| formula | symmetry | case | functional | remark | result | measured |
|---|---|---|---|---|---|---|
| tetragonal Cu2ZnSnS4 | #121 | +0.8% equibiaxial strain in (100) | MACE-MPA-0 (machine-learned potential) | - | atomic volume 20.5 Å3/atom | unstrained Cu2ZnSnS4 (I-4): volume = 20.02 Å³/atom (293 K, diffraction) |
| orthorhombic TiMoCo2Si2 | #26 | - | SevenNet-0 (machine-learned potential) | - | E_form -0.74 eV per atom | - |
| orthorhombic Fe3Co4PtPd4 | #25 | - | DFT (PBEsol) | - | longest center-to-vertex distance in the Pd coordination polyhedron 2.641 Å | - |
| orthorhombic NaTlZn2F6 | #25 | - | DFT (PBE) | without LO-TO splitting | highest Γ-point phonon frequency 468 cm^-1 | - |
| infinite-layer CaCoO2 | #123 | +2% uniaxial strain parallel to [100] | PET-OMat-S (machine-learned potential) | - | E_strained − E_unstrained 1.551 meV/atom; σ (uniaxial, tension positive) 2.062 GPa | - |
| cubic TiNi2In | #225 | - | DFT (r2SCAN) | - | atomic volume 14.0 Å3/atom | - |
| rhombohedral MgCdSn2O6 | #146 | - | DFT (PBEsol) | - | a-axis lattice constant 5.398 Å; cell length c 14.43 Å; density 6.434 g/cm³; nearest-neighbor distance averaged over all atoms 2.071 Å; min. Mg–1NN distance 2.083 Å; longest center-to-vertex distance in the Mg coordination polyhedron 2.197 Å | - |
| trigonal Te | P3121 | - | PBEsol+D3 | doubtful | elastic modulus C44 61.70 GPa; ν_VRH 0.242; longitudinal sound speed in the polycrystalline material 3.664 km s⁻¹; shear sound speed (polycrystalline) 2.137 km s⁻¹; θ_D^el 223.1 K | C44 = 32.7 GPa (single crystal), Poisson's ratio = 0.33 (hexagonal), longitudinal speed of sound = 2610 m/s (hexagonal, 293 K), transverse speed of sound = 1.41 km/s (polycrystal, 98% dense, ultrasonic pulse-echo), Debye temperature = 153 K (low-temperature value) |
| hcp Mg | #194 | starting from hexagonal close packing | DFT (PBE) | doubtful | average band velocity magnitude at E_F 9.441 10⁵ m/s | - |
| rhombohedral GaAlSb2 | #160 | - | DFT-LDA | - | a-axis lattice constant 4.295 Å; cell length c 21.03 Å; density 5.045 g/cm³; nearest-neighbor distance averaged over all atoms 2.625 Å; min. Al–1NN distance 2.631 Å; longest center-to-vertex distance in the Al coordination polyhedron 2.642 Å | - |
| delta2-MoN | - | +1% uniaxial strain parallel to [0001] | DFT (PBEsol) | without LO-TO splitting | highest Γ-point phonon frequency 568 cm^-1 | - |
| orthorhombic NbVN2 | #25 | - | DFT (PBEsol) | - | E_form -1.32 eV per atom | - |
| cubic Na4Br3Cl | #221 | +2% equibiaxial strain in (001) | DFT (r2SCAN) | - | effective mass of electrons 0.35 m_0 | - |
| Pt3Cd3Sn2 | Pmm2 | +2% biaxial strain in the (001) plane | DFT (PBE) | doubtful | near-Fermi-level density of states (DOS, window half-width ≈ 0.2 eV) 0.355 states/eV per atom | - |
| tetragonal GePb3 | #115 | at 3 GPa | DFT (PBEsol) | - | near-Fermi-level density of states (DOS, window half-width ≈ 0.2 eV) 0.213 states/eV per atom | - |
| HfSn3Se6S2 | - | sheet | DFT (PBE) | - | EA 5.64 eV | - |
| hexagonal WMoTe4 | #187 | +2% equibiaxial strain in (0001) | rev-vdW-DF2 | - | calculated E_g (direct) 0.775 eV | - |
| cubic Li2O | #225 | +0.8% equibiaxial strain in (111) | DFT (PBEsol) | - | lowest ω_opt(Γ) (< 0 if imaginary) 434.8 cm^-1; average ε_∞ 2.959 | unstrained Li2O (Fm-3m): electronic permittivity = 2.68 (infrared reflectivity) |
| orthorhombic Ga4As3Bi | #25 | - | LAK | doubtful: it includes the strain energy of another functional's geometry | E_form -0.32 eV per atom | - |
| orthorhombic Sc2AlN3 | #71 | - | SevenNet-l3i5+D3(BJ) (machine-learned potential) | - | K_0 206 GPa | - |
| orthorhombic Mg3HgSTe3 | #25 | - | DFT (PBEsol) | - | calculated VBM–CBM gap 1.07 eV | - |
| fluorite-type NiSi2 | - | - | DFT (PBE) | - | lowest ω_opt(Γ) (< 0 if imaginary) 297.8 cm^-1 | - |
| rhombohedral CdZn3SSe3 | #160 | - | GW (G₀W₀@PBE) | - | calculated E_g (direct) 2.178 eV | - |
| La2TiAl3O9 | Cmmm | - | AM05 | doubtful: it includes the strain energy of another functional's geometry | E_form -3.09 eV per atom | - |
| hexagonal TaReSe4 | #187 | - | PET-OMat-S (machine-learned potential) | doubtful: it includes the strain energy of another functional's geometry | E_form -0.46 eV per atom | - |
| LaPt2Si | R-3m | - | PW91 | - | atomic volume 20.7 Å3/atom | - |
| α-quartz SiO2 | P3221 | at 1.5 GPa | GW (G₀W₀@PBE) | - | calculated E_g (direct) 9.267 eV | SiO2 (P42/mnm) at ambient pressure: optical gap = 8.75 eV (single crystal, 290 K, optical absorption threshold) |
| tetragonal YTaO4 | #115 | - | hybrid DFT (HSE06) | - | calculated VBM–CBM gap 3.94 eV | YTaO4 (P2/c): optical gap = 5.1 eV (at an unstated temperature, from absorption and luminescence, on a powder) |
| trigonal Hg3SSeTe | #156 | keeping the Cd3SSeTe lattice | DFT (PBE) | - | nearest-neighbor distance averaged over all atoms 2.659 Å; average of the 4 shortest interatomic distances from the Hg site 2.712 Å | - |
| orthorhombic Zr3AlN | #63 | -1.5% equibiaxial strain in (001) | DFT (PBEsol) | - | near-Fermi-level density of states (DOS, window half-width ≈ 0.2 eV) 0.609 states/eV per atom | - |
| NaVO2 | R-3m | +3% biaxial strain in the (001) plane, other dimensions held | DFT (PBEsol) | not the ground state | net magnetization 0.50 μB/atom | - |
| InBNP | P3m1 | - | PET-OMat-S (machine-learned potential) | doubtful: it includes the strain energy of another functional's geometry | E_form 0.23 eV per atom | - |